First-principles data

## LiAu3Cd [C2/c]
DFT (r2SCAN) results
formation energy: -0.34 eV/atom

## Rh2Sn3S3 [R-3]
r2SCAN+rVV10 results
lattice thermal conductivity in its best direction at 300 K by the Boltzmann equation in r2SCAN: 10.83 W/(m K)

## monoclinic Sr5P8 [C2/m]
TASK results
calculated excess of the least direct gap over the band gap in TASK: 0.10 eV

## In2AsP [P-4m2]
phonons at Γ and the response to a field (r2SCAN+rVV10) results
static permittivity, as AMSET was given it: 13.9
polar phonon's effective energy: 35 meV

## orthorhombic Mg2ZnS3 [Cmc21]
DD-RSH-CAM with spin-orbit coupling results
calculated band gap: 5.11 eV

## hexagonal LiSc5In3 [P63/mcm]
r2SCAN, with independent particles results
film's extinction coefficient k at 248 nm: 1.91
film's refractive index n at 248 nm: 2.04

## pyrochlore iron(III) fluoride
r2SCAN+U results
free path beyond which half of the heat is carried at 300 K by the Boltzmann equation in r2SCAN+U: 28.8 nm
share of the heat-carrying phonons' scattering that is by four-phonon collisions at 300 K by the Boltzmann equation in r2SCAN+U: 10.7 %

## triclinic CaLaFeSbO6 [P1]
r2SCAN+U results
largest longitudinal piezoelectric strain coefficient: 2.3 pC/N
largest longitudinal piezoelectric stress coefficient: 0.20 C/m²
largest transverse coefficient e31,f of a clamped film: 0.29 C/m²
hydrostatic piezoelectric coefficient: 0.6 pC/N
largest piezoelectric shear coefficient: 3.8 pC/N

## BaRh2Si9 [C2/c]
DFT (r2SCAN) results
lattice thermal conductivity along a at 300 K by the Boltzmann equation in r2SCAN: 6.33 W/(m K)
lattice thermal conductivity along b at 300 K by the Boltzmann equation in r2SCAN: 3.78 W/(m K)
lattice thermal conductivity along c at 300 K by the Boltzmann equation in r2SCAN: 7.18 W/(m K)
free path beyond which half of the heat is carried at 300 K by the Boltzmann equation in r2SCAN: 90.6 nm
mean lattice thermal conductivity with one isotope of each element at 300 K by the Boltzmann equation in r2SCAN: 5.81 W/(m K)
share of the heat-carrying phonons' scattering that is by four-phonon collisions at 300 K by the Boltzmann equation in r2SCAN: 4.2 %

## orthorhombic lead selenide (PbSe) [Cmcm]
r2SCAN+rVV10 results
volume: 28.4 Å³/atom
experiment: PbSe (Fm-3m): volume = 28.67 Å³/atom (298 K, diffraction)

## RaPb3O4 [P-62c]
DFT (r2SCAN) results
lattice thermal conductivity in its best direction at 300 K by the Boltzmann equation in r2SCAN: 2.44 W/(m K)

## nickel orthosilicate spinel
r2SCAN+U results
net magnetic moment: 0.00 μB/atom

## orthorhombic Ca3Sn2O7 [Cmc21]
hybrid DFT (HSE06) results
calculated least direct gap: 4.52 eV
density: 5.00 g/cm³
energy above competing phases: 22 meV/atom

## cubic PtSbTe [P213]
DFT-PBEsol results
bulk modulus: 107 GPa

## LiMnVF6 [P321]
PBEsol+U, on the structure from r2SCAN+U, of the electrons alone, at long wavelengths results
refractive index: 1.586
birefringence: 0.029

## orthorhombic Mg3Te2Se [Cmc21], temperature: 600, bands: hse06, carriers: holes, doping: 19
AMSET without the carriers' screening of phonons (r2SCAN's bands fitted to HSE06's, with spin-orbit coupling) results
mobility of holes at 600 K by AMSET: 4 cm²/(V s)
mobility of holes at 600 K by AMSET along the second-best axis: 4 cm²/(V s)
share of polar phonons in the pure crystal's scattering of holes at 600 K: 91 %
rate at which polar phonons scatter holes in the pure crystal at 600 K: 233.1 per ps
mobility with 10¹⁹ holes per cm³ at 600 K by AMSET: 3 cm²/(V s)
conductivity with 10¹⁹ holes per cm³ at 600 K by AMSET: 5 S/cm

## cubic BaCl2 [Fm-3m]
r2SCAN+rVV10 results
shear modulus: 13 GPa
Young's modulus: 36 GPa

## monoclinic GaVSe2O8 [P21/c]
r2SCAN+U+rVV10 results
formation energy: -1.52 eV/atom

## monoclinic BiInS3 [P21/m]
AMSET without the carriers' screening of phonons (r2SCAN's bands fitted to HSE06's, with spin-orbit coupling) results
share of polar phonons in the pure crystal's scattering of electrons at 900 K: 97 %
ratio of the best axis's peak power factor with electrons at 900 K by AMSET to the worst axis's at that doping: 16.0
peak power factor with electrons at 900 K by AMSET along the best axis: 6.2 μW/(cm K²)
conductivity with 10¹⁹ electrons per cm³ at 900 K by AMSET: 13 S/cm
mobility with 10¹⁹ electrons per cm³ at 900 K by AMSET: 8 cm²/(V s)

## orthorhombic dicalcium stannide
DFT (r2SCAN) results
lattice thermal conductivity in its best direction at 300 K by the Boltzmann equation in r2SCAN: 1.64 W/(m K)

## monoclinic Y2Mn2Si2C [C2/m]
DFT (r2SCAN) results
volume: 16.5 Å³/atom

## monoclinic potassium hydroxide (KOH) [P21/c]
optB86b-vdW results
net magnetic moment: 0.00 μB/atom

## monoclinic SrGa4O7 [C2/c]
HSE06 with spin-orbit coupling, on the junction's k-mesh results
calculated band gap of the junction's crystal, with spin-orbit coupling: 4.41 eV

## Ni2Sb3 [P63/mmc], (0001) surface, no spin
DFT (r2SCAN) results
work function: 4.85 eV

## baddeleyite-type niobium oxynitride [P21/c]
DFT (r2SCAN) results
mean electron effective mass: 1.38 m_e

## orthorhombic Ho2Ni2Al [Immm]
DFT (r2SCAN) results
formation energy: -0.56 eV/atom

## trigonal Cu3In2 [P-3m1]
r2SCAN, for its lowest face results
surface energy: 1.04 J/m²
work function: 4.35 eV

## hexagonal CaIn2P2 [P63/mmc]
r2SCAN+rVV10 results
shear modulus: 40 GPa
Young's modulus: 99 GPa

## monoclinic Pd8AuTe2 [C2/m]
DFT (r2SCAN) results
ratio of the second-greatest to the greatest of the three principal plasma energies: 0.99
share of sunlight that a flat surface absorbs: 36 %
transmittance of daylight through a film 10 nm thick: 24 %
plasmonic quality −ε1/ε2 at 633 nm: 0.36
reflectance at 633 nm: 62 %
contrast of the reflectance between polarisations at 633 nm: 12 points

## trigonal Ge2Te3 [P-31m]
HSEsol results
calculated band gap: 0.00 eV

## DyTl7 [Fm-3m]
DFT (r2SCAN) results
shear modulus: 12 GPa
Young's modulus: 34 GPa

## tetragonal ZrOTe [P4/nmm]
r2SCAN's bands fitted to HSE06's (with spin-orbit coupling) results
band gap of the bands used, in HSE06 with spin-orbit coupling: 0.90 eV